Computed values

Si$_{3}$Ge$_{2}$Sn (Imm2)
functional: PET-OMAD-S (machine-learned potential)
bulk modulus B: 70 GPa

InBNSb (P3m1)
functional: SevenNet-0 (machine-learned potential)
remark: doubtful: it relaxed to a cell whose proportions differ from the given one's by over 8%
bulk modulus B: 62 GPa

ScGa$_{2}$AlN$_{4}$ (scandium gallium aluminum nitride) (P$\bar{4}$2m)
functional: PET-MAD-S 1.6 (machine-learned potential)
bulk modulus B: 179 GPa

stishovite (SiO$_{2}$)
functional: PBE
bulk modulus B: 268 GPa
experiment: bulk modulus 306 GPa (stishovite, isothermal)

Al2SiO5 (C2/c)
functional: rigid-ion Morse (force field)
bulk modulus B: 270 GPa
experiment: Al2SiO5 (sillimanite, Pnma): bulk modulus 164 GPa (with K' = 5.0)

epsilon-FeSi
functional: LAK
bulk modulus B: 243 GPa
experiment: bulk modulus 176 GPa (B20, single crystal, single-crystal X-ray diffraction)

In$_{4}$Sb$_{3}$P (P$\bar{4}$3m)
functional: PBEsol
bulk modulus B: 48 GPa

Hf$_{3}$Nb$_{3}$Al$_{2}$C$_{4}$ (hafnium niobium aluminum carbide) (P3m1)
functional: SevenNet-l3i5 (machine-learned potential)
bulk modulus B: 175 GPa

VSi$_{3}$C$_{4}$ (P3m1)
functional: PET-OMat-S (machine-learned potential)
bulk modulus B: 200 GPa

InN (F-43m)
functional: PBEsol
bulk modulus B: 135 GPa
experiment: InN (wurtzite, P63mc): bulk modulus 144 GPa (X-ray diffraction)

B2 FeCo (Pm$\bar{3}$m)
functional: AM05
bulk modulus B: 217 GPa
experiment: bulk modulus 188 GPa (300 K)

body-centered cubic Na
functional: r2SCAN+D3(BJ)
bulk modulus B: 8 GPa
experiment: bulk modulus 6.4 GPa (bcc)

Li6O2ClI (P4/mmm)
functional: MACE-MPA-0 (machine-learned potential)
bulk modulus B: 44 GPa

Hg$_{3}$Cd$_{3}$SSe$_{5}$ (P3m1)
functional: Stillinger-Weber (force field)
bulk modulus B: 54 GPa

Ag$_{3}$IBr$_{2}$ (P$\bar{3}$m1)
functional: RPBE
bulk modulus B: 28 GPa

Mg3ZnO4 (R-3m)
functional: MACE-MPA-0 (machine-learned potential)
bulk modulus B: 154 GPa